Simulation summary

crystal, symmetry, system, measured, method, remark, result
body-centered cubic niobium, -, +1% biaxial strain in the (001) plane, -, WC, -, DOS within ~0.2 eV of EF 1.505 states/eV per atom; mean Fermi velocity ⟨vF⟩ 5.611 10⁵ m/s
hexagonal indium monotelluride, #194, -, -, PBE+D3(BJ), without LO-TO splitting, highest Γ-point phonon frequency 203 cm^-1
hexagonal VMo2N3, #187, -, -, GGA-PBEsol, -, DOS within ~0.2 eV of EF 0.491 states/eV per atom
PtSSe, -, "sheet, +3% biaxial strain in its plane", -, GGA-PBE, -, "strain energy Es 19.80 meV per atom; average in-plane stress σ2D (+ tensile, − compressive) 2.745 N/m"
PdNiTe4, P2/m, -1.5% biaxial strain in the (001) plane, -, PBE+D3(BJ), -, length of lattice vector a 4.996 Å; b lattice parameter 3.871 Å; cell length c 6.961 Å; volumetric mass density 8.332 g/cm3; average nearest-neighbour interatomic distance 2.599 Å; shortest Pd nearest-neighbour distance 2.693 Å
MgZnSSe, P3m1, +3% biaxial strain in the (0001) plane, -, GW (G0W0 from PBE), -, calculated smallest direct gap 2.656 eV
Ru2Co3Ni3, P4mm, -, -, r²SCAN, -, DOS within ~0.2 eV of EF 0.847 states/eV per atom; near-EF spin polarization -31.54 %; largest local spin magnetic moment μ_spin 1.839 Bohr magnetons
monoclinic InGaAl4N6, #8, -, -, PET-OMAD-S+D3(BJ) (machine-learned potential), -, Debye temperature derived from elastic moduli 667.2 K
Ta5MoC6, Cmmm, -, -, MACE-MPA-0 (machine-learned potential), without LO-TO splitting, highest Γ-point phonon frequency 605 cm^-1
rhombohedral Sc2InGaO6, #146, -, -, SevenNet-l3i5 (machine-learned potential), -, cell volume per atom 11.8 Å^3/atom
indium monosulfide, -, two-dimensional crystal, -, GGA-PBEsol, -, valence band maximum below the vacuum level 6.40 eV
orthorhombic ordered Zr0.25Ti0.75N, #65, +1.6% biaxial strain in the (001) plane, -, LAK, -, DOS within ~0.2 eV of EF 0.427 states/eV per atom
tetragonal HfNb2N3, #123, at 6 GPa, -, AM05, -, DOS within ~0.4 eV of EF 0.425 states/eV per atom
SiGe5N8, Cc, -0.8% biaxial strain in the (001) plane, -, GGA-PBEsol, -, electron effective mass 0.30 m_e
tetragonal InBAs2, #115, +1.5% biaxial strain in the (001) plane, -, GGA-PBE, -, out-of-plane strain ε⊥ for the (001) orientation -1.068 %
Ba2FeNbO6, P4/mmm, P4/mmm order with 67% unlike pairs, -, r²SCAN, -, DOS within ~0.4 eV of EF 0.067 states/eV per atom; near-EF spin polarization -16.86 %; largest local spin magnetic moment μ_spin 4.120 Bohr magnetons
monoclinic Ba2LaNbO6, #12, "-2.4% biaxial strain in the (010) plane, other dimensions held", -, r²SCAN, -, average nearest-neighbour interatomic distance 2.141 Å; shortest La nearest-neighbour distance 2.332 Å; d_max from La to its first coordination shell 2.355 Å
trigonal Zr2S2SeTe, #156, -, -, PBE+D3(BJ), -, volumetric mass density 5.224 g/cm3; average nearest-neighbour interatomic distance 2.653 Å; length of lattice vector a 3.701 Å; cell length c 12.14 Å; ⟨d⟩ from the Zr site to its 6 NNs 2.674 Å
tetragonal aluminum antimonide, #123, on the lattice of SnSb, -, GGA-PBE, -, average nearest-neighbour interatomic distance 2.961 Å; ⟨d⟩ from the Al site to its 6 NNs 3.129 Å
monoclinic nickel phosphorus trisulfide, #12, -0.5% biaxial strain in the (001) plane, "NiPS3 (monoclinic layered, C2/m): a = 5.815, b = 10.087, c = 6.627 Å (powder XRD, on the paper's own axes)", r2SCAN+rVV10, -, length of lattice vector a 5.770 Å; b lattice parameter 9.996 Å; cell length c 6.630 Å; volumetric mass density 3.373 g/cm3; average nearest-neighbour interatomic distance 2.108 Å; shortest P nearest-neighbour distance 2.026 Å
CdHgIn2Al2O8, Pm, -, -, HSE06@PBE, -, calculated band gap Eg 1.88 eV
ordered Sn0.5Ge0.5Se, -, "two-dimensional crystal, +3.6% biaxial strain in its plane", -, rev-vdW-DF2, -, "hole eff. mass (directional harmonic avg.) 0.462 m_e; strain energy Es 15.28 meV per atom; average in-plane stress σ2D (+ tensile, − compressive) 2.710 N/m"
Li4Br3Cl, Pm-3m, -, -, PET-OMAD-S (machine-learned potential), -, cell volume per atom 19.0 Å^3/atom
Mo4STe7, P3m1, -2.4% biaxial strain in the (0001) plane, -, rev-vdW-DF2, -, mean in-plane normal stress in the tension-positive convention -4.168 GPa
WS2, -, "sheet, +2% biaxial strain in its plane", -, HSE, -, valence band maximum below the vacuum level 6.22 eV
hexagonal niobium phosphide, #194, -, -, PW91, -, DOS within ~0.2 eV of EF 0.669 states/eV per atom; mean Fermi velocity ⟨vF⟩ 3.539 10⁵ m/s
hexagonal Rb4PBr, #187, -, -, GGA-PBEsol, -, volumetric mass density 3.441 g/cm3; average nearest-neighbour interatomic distance 3.367 Å; length of lattice vector a 5.773 Å; cell length c 7.570 Å; ⟨d⟩ from the Br site to its 3 NNs 3.333 Å
hexagonal IrCu, #187, +2.25% biaxial strain in the (0001) plane, -, GGA-PBE, without LO-TO splitting, highest Γ-point phonon frequency 242 cm^-1
cubic rhenium trioxide, -, "+1.5% biaxial strain in the (110) plane, other dimensions held", -, PW91, doubtful, DOS within ~0.2 eV of EF 0.232 states/eV per atom
wurtzite indium antimonide, -, -, "InSb (F-43m): microindentation hardness = 225 kgf/mm², longitudinal speed of sound = 3.66 km/s (298 K), transverse speed of sound = 1.91 km/s (293 K), Debye temperature = 200 K (calorimetric, limit at 0 K); InSb (sphalerite, F-43m): Poisson's ratio = 0.27", r²SCAN, -, elastic stiffness coefficient c44 18.05 GPa; Poisson's ratio (Voigt–Reuss–Hill average) 0.283; calculated Vickers hardness (empirical relation) 3.334 GPa; longitudinal acoustic velocity (polycrystalline average) 3.615 km s⁻¹; polycrystalline shear wave velocity 1.990 km s⁻¹; Debye temperature derived from elastic moduli 201.4 K
trigonal SnSi2, #164, -, -, GGA-PBE, -, DOS within ~0.2 eV of EF 0.243 states/eV per atom
gray tin (tin), -, -, "C11 = 69 GPa (semiconducting form), C12 = 29.3 GPa (inelastic neutron scattering), C44 = 36.2 GPa (gray tin); Sn (I41/amd): shear modulus = 17.2 GPa; Sn (beta (white tin), I41/amd): Poisson's ratio = 0.33; Sn (β, I41/amd): Young's modulus = 54 GPa", GGA-PBE, -, isotropic shear modulus μ (Hill approximation) 21.02 GPa; Young's modulus (Voigt–Reuss–Hill average) 52.95 GPa; elastic stiffness coefficient c11 56.35 GPa; elastic stiffness coefficient c12 26.81 GPa; elastic stiffness coefficient c44 26.64 GPa; Poisson's ratio (Voigt–Reuss–Hill average) 0.259